## trigonal Ca$_{4}$Mg$_{3}$H$_{14}$ (space group P31m), neutral Ca vacancy defect (Vac$_\text{Ca}$) (site 2 of 2), calculated in a cell of 63 atoms
DD-r2SCANH results
computed gap between filled and empty levels: 0.000 eV

## Pb4GeTe5 (space group R-3m), (11-20) surface, 4.5 Å film
HLE16 results
ionization energy: 5.83 eV

## cubic NbW$_{2}$Mo (space group F$\bar{4}$3m)
WC results
density of states within about 0.2 eV of the Fermi level: 0.444 states/eV per atom
mean Fermi velocity: 7.568 10⁵ m/s

## 2H-SnS2 (space group P-3m1)
DFT-LDA results
mean electron mass: 0.40 m_e

## tetragonal Sr$_{3}$Zr$_{2}$RuO$_{9}$ (space group P4/mmm)
HSE results
remark: doubtful
largest spin moment on one atom: 1.592 μB

## hexagonal La$_{2}$Ni$_{2}$GeAs (space group P$\bar{6}$m2)
PBEsol+DMFT results
largest lasting moment of a d shell in the paramagnet: 0.086 μB
largest instantaneous moment of a d shell: 1.019 μB

## tetragonal YPd$_{4}$Sb$_{2}$(001) (space group P4$_{2}$/mnm), slab thickness = 4.3 Å
r²SCAN results
mean distance to the nearest neighbour: 2.639 Å
distance between the film's outermost nuclei: 3.085 Å
shortest distance between two atoms: 2.600 Å

## orthorhombic B$_{3}$Si (space group Imma)
GGA-PBEsol results
computed widest gap near the Fermi level: 1.325 eV
computed gap between filled and empty levels: 1.325 eV
experimental value: band gap 2.0 eV (diffuse reflectance)

## tetragonal Cs$_{2}$GeF$_{2}$Cl$_{4}$(100) (space group I4/mmm), slab thickness = 7.0 Å
HSEsol+SOC results
electron affinity: 2.75 eV

## monoclinic YPd (space group P2$_{1}$/m)
GGA-PBEsol results
remark: doubtful: it relaxed to a cell whose proportions differ from the given one's by over 8%
volume: 21.6 Å³/atom

## SrSiV2O8 (space group P-3), neutral O vacancy (3-fold site), 36-atom cell
r²SCAN results
net spin moment of the cell: 2 μB

## PdNiSn (space group P21/m), (100) surface, 7.7 Å film
DFT-LDA results
work function: 4.73 eV